Calculated properties

* Mn2CoIn (F-43m), -1.2% biaxial strain in the (001) plane: GGA-PBEsol (remark: doubtful) atomic volume 13 Å³ per atom
* Ga4PAsSb2 (Amm2), at 1 GPa: r²SCAN atomic volume 25 Å³ per atom
* C4H10N12O8 (C2/c), at 6 GPa: PET-OMat-S+D3(BJ) (machine-learned potential) atomic volume 8 Å³ per atom [lab value: C4H10N12O8 (C2/c) at ambient pressure: volume = 10.27 Å³/atom (296 K, diffraction)]
* MgAl2Se4 (Ama2): HSE atomic volume 26 Å³ per atom
* D022 NbPd3 (I4/mmm): SOGGA atomic volume 15 Å³ per atom [lab value: volume = 14.90 Å³/atom (diffraction)]
* Gd2Pt5Si2 (P4/mmm): GGA-PBEsol atomic volume 17 Å³ per atom
* IrCoSi (P4/nmm): r²SCAN atomic volume 12 Å³ per atom
* HgZnSe2 (P-4m2), Pm order with 67% unlike pairs: PET-OMat-S (machine-learned potential) atomic volume 27 Å³ per atom